At the DFT (PBEsol) level, the (100) facet of CoRuSi2 in P21, monoclinic (9.1 Å slab) shows a work function φ of 4.5 eV.
At the DFT (PBE) level, the (11-20) facet of SnNiAuIn in P3m1, trigonal (4.2 Å slab) shows a work function φ of 4.3 eV.
At the DFT (PBEsol) level, the (11-20) facet of VNbCO in R3m, rhombohedral (9.1 Å slab) shows a work function φ of 3.8 eV.
At the r2SCAN meta-GGA level, the (11-20) facet of ZrHfN2 in P-6m2, hexagonal (7.9 Å slab) shows a work function φ of 3.9 eV.
Measurements on WN (phase not stated) find a work function of 5 eV. At the DFT-LDA level, the (10-10) facet of WN in P63mc, hexagonal (7.5 Å slab) shows a work function φ of 4.6 eV.
At the WC level, a substitutional phosphorus impurity at the sulfur site (site 4 of 5) in a sheet of MoW2S5Se (substituted fraction x = 1/15) (remark: doubtful) shows a work function φ of 5.9 eV.
As measured, the (001) surface of Fe (Im-3m) has a work function of 4.67 eV ((001) face). According to DFT (PBEsol), the (001) facet of bcc Fe in Im-3m, cubic (9.8 Å slab) has a work function φ of 4.0 eV.
According to WC, a free-standing 2D crystal of TiZrHfSe6 has a work function φ of 5.3 eV.